First-principles data

[DFT-r2SCAN] KRuO3 (space group P21/c, #14) (remark: doubtful): mean electron effective mass = 4.60 electron masses
[PBEsol+DMFT] VB (space group I41/amd, #141), pressure: 10 GPa: largest lasting moment of a d shell in the paramagnet = 0.064 μB, largest instantaneous moment of a d shell = 1.759 μB, mass enhancement of the quasiparticles = 1.172
[DFT-r2SCAN] Sc5Ge3 (space group P63/mcm, #193), +2.4% uniaxial deformation along [1-100]: volume = 20.4 Å³ per atom
[PET-OMat-S (machine-learned potential)] Lu3ZrAs4 (space group Cmmm, #65) (remark: without LO-TO splitting): highest zone-center phonon frequency = 202 cm⁻¹
[M08-SO] AgTaO3 (space group C2/m, #12): computed band gap = 6.14 eV
[DFT-PBEsol] Be2Zn5S7 (space group R3m, #160), ε_biax = +3% in the (0001) plane, all other strains zero: hole mass (harmonic mean over directions) = 0.528 m_e, energy relative to the unstrained cell = 17.25 meV/atom, mean in-plane stress, positive in tension = 5.074 GPa
[r2SCAN+D3(BJ)] Ag2HgSnS2Se2 (space group Cm) (remark: doubtful: it includes the strain energy of another functional's geometry): formation energy = -0.30 eV per atom
[DFT-PBEsol] titanite-type CaGe2O5 (space group C2/c, #15), +1.2% (100) biaxial strain: computed band gap = 2.45 eV
[DFT (LDA)] PtPdSn4 (space group P4/mmm, #123): density of states within about 0.2 eV of the Fermi level = 0.372 states/eV per atom
[rev-vdW-DF2] W3Se3S2Te (space group Cm, #8), +4.5% shear, axes [100] and [010]: mean electron effective mass = 0.61 electron masses
[PET-OMat-S (machine-learned potential)] Mn4SiC2As (space group P-6m2, #187) (remark: not the ground state): lowest optical phonon at the zone centre (negative if imaginary) = 58.62 cm⁻¹
[optPBE-vdW] Ba3FeSn2O9 (space group P-3m1), +0.8% uniaxial strain along [11-20]: net magnetic moment = 0.27 μB per atom
[DFT-HSE06] α-BaCu2Se2, +2.4% (001) biaxial strain: computed band gap = 1.71 eV [measured: unstrained BaCu2Se2 (Pnma): band gap = 1.63 eV (diffuse reflectance)]
[DFT-r2SCAN] InAl5As3P3 (space group P3m1): mean electron effective mass = 0.33 electron masses
[rSCAN] L12 TiAl3 (space group Pm-3m, #221), -1.5% (001) biaxial strain: volume = 15.2 Å³ per atom
[DFT-r2SCAN] Ti9Mn3CN2 (space group P-3m1, #164): net magnetic moment = 0.54 μB per atom
[DFT-r2SCAN] CsCl-type ScSb: formation energy = -0.68 eV per atom [measured: ScSb (Fm-3m): formation enthalpy = -224 kJ/mol (298 K, direct synthesis calorimetry)]
[EAM (force field)] ZrAu3 (space group Pmmn, #59), -3% (010) biaxial strain (remark: doubtful: it relaxed to a cell whose proportions differ from the given one's by over 8%): energy relative to the unstrained cell = 11.60 meV/atom, mean in-plane stress, positive in tension = -2.721 GPa
[HSE06+D3] chalcostibite CuSbS2: lattice constant a = 6.031 Å, lattice constant b = 3.767 Å, lattice constant c = 14.38 Å, density = 5.071 g/cm³, mean distance to the nearest neighbour = 2.338 Å [measured: a = 6.021, b = 3.802, c = 14.501 Å (orthorhombic chalcostibite, powder XRD, on the paper's own axes), density = 4.98 g/cm³ (orthorhombic)]
[LAK] chalcopyrite MgGeP2: volume = 22.5 Å³ per atom
[DFT-PBEsol] Na2BrI (space group Imma): volume = 29.4 Å³ per atom
[DFT-PBEsol] Pt2Ni3IrAl6 (space group Amm2, #38): volume = 12.9 Å³ per atom
[mBEEF] HgS (space group Pm-3m, #221), at the lattice parameters of PbS: density of states within about 0.2 eV of the Fermi level = 1.261 states/eV per atom, mean Fermi velocity = 3.347 10⁵ m/s
[DFT-HSE06] CaAl2S4 (space group I422, #97), -1.6% uniaxial deformation along [100]: computed band gap = 4.50 eV [measured: CaAl2S4 (Fddd): optical gap = 4.83 eV (at 13 K, by optical absorption, on a single crystal)]
[GLLB-SC] HgAlInS2Te2 (space group C2, #5): mean electron effective mass = 0.18 electron masses
[DFT-PBEsol] CsSrCO3F (space group P-6m2, #187), ε_biax = -3% in the (11-20) plane, all other strains zero: mean electron effective mass = 0.51 electron masses
[DFT-r2SCAN] TiNi7 (space group P-6m2, #187), at the lattice parameters of VNi7 (remark: doubtful): elastic Debye temperature = 459.1 K
[DFT-r2SCAN] Nb3Co8Pt (space group P3m1, #156), pressure: 3 GPa: change in volume = -1.403 %
[DFT-PBEsol] Nb8CuNi3Pt12 (space group R-3m, #166): volume = 15.3 Å³ per atom
[DFT-PBEsol] AlGa2N3 (space group Cmc21, #36), -3% uniaxial deformation along [001]: lattice constant a = 9.533 Å, lattice constant b = 5.502 Å, lattice constant c = 4.973 Å, density = 5.309 g/cm³, mean distance to the nearest neighbour = 1.897 Å, shortest distance from N to its first shell of neighbours = 1.876 Å
[TASK] Ba3GeS4 (space group P4/mmm, #123): onset of strong absorption (10 per μm) = 2.105 eV, reflectance at 589 nm = 26.84 %, refractive index at 589 nm = 3.070, extinction coefficient at 589 nm = 0.469, refractive index at 193 nm = 1.869, extinction coefficient at 193 nm = 0.516
[DFT-r2SCAN] Na2NbBr4I2 (space group I4/mmm, #139): volume = 33.6 Å³ per atom